DFT results

At the SevenNet-l3i5 (machine-learned potential) level, CoCu (space group P-3m1, no. 164) shows an energy of formation of 0.02 eV/atom. According to LDA, a sheet of 3R-MoS2 (space group R3m) (3 layers) (remark: doubtful) has an ionization energy of 5.56 eV. Experiment gives MoS2 (2H monolayer, P63/mmc) an ionisation energy of 6.02 eV (monolayer, UPS). According to PET-MAD-S 1.6 (machine-learned potential), a PbCdSeTe(11-20) slab (space group R3m, no. 160) (d<sub>slab</sub> = 4.2 Å) has a surface energy of 0.16 J/m2. According to PBEsol+U, TiSiCO<sub>6</sub> (space group P2, no. 3) (remark: doubtful) has a hole mass (harmonic mean over directions) of 1.961 m_e. According to LDA, a Ga<sub>2</sub>NAs(11-20) slab (space group P3m1, no. 156) (d<sub>slab</sub> = 7.1 Å) has an ionization energy of 5.12 eV. According to LDA, a substitutional lead impurity at the aluminum site (Pb<sub>Al</sub>) (next to 2 Ag and 10 Al) in AgAl<sub>6</sub> (space group C2/m, no. 12) (Pb doping level: 8.33%) has a density of states within about 0.4 eV of the Fermi level of 0.355 states/eV per atom. At the PBE+D3 level, InGaSeTe (space group R3m, no. 160) shows a bulk modulus of 25 GPa. According to PBE, a neutral tin antisite on the carbon site (Sn<sub>C</sub>) (site 5 of 5) in ordered Sn<sub>0.2</sub>Si<sub>0.8</sub>C (space group P3m1, no. 156) (supercell of 30 atoms) has a mean outward shift of the defect site's first shell of neighbours of 0.404 Å and a largest shift of a host atom of 0.419 Å.